r2SCAN+rVV10 gives S3SnZr (Pnma, orthorhombic) a calculated band gap of 1.13 eV. In experiments on it, the band gap is 1.16 eV (powder, optical measurement).

rVV10 predicts that alpha-alumina (R-3c, rhombohedral) has an elastic constant C33 of 450 GPa, an elastic constant C44 of 127 GPa and an elastic constant C66 of 149 GPa. Experiment gives it a C33 of 497 GPa (sapphire, 293 K), a C44 of 146.8 GPa (corundum, 298 K) and a C66 of 167 GPa (trigonal, single crystal).

r2SCAN+D4 gives cubic Y2O3 (Ia-3) a bulk modulus of 151 GPa. Experiment gives it a bulk modulus of 147 GPa (C-type cubic bixbyite, powder, high-pressure XRD).

r2SCAN0 gives sillenite Bi12GeO20 an isotropic shear modulus of 32.9 GPa, an isotropic Young's modulus of 84.7 GPa, an isotropic Poisson's ratio of 0.286, an elastic constant C11 of 137 GPa, an elastic constant C12 of 30.6 GPa and an elastic constant C13 of 30.6 GPa. In the lab, Bi12GeO20 (I23) shows a shear modulus of 32 GPa, a Young's modulus of 82 GPa, a Poisson's ratio of 0.28, a C11 of 128 GPa (single crystal, constant electric field) and a C12 of 30.5 GPa (single crystal, constant electric field).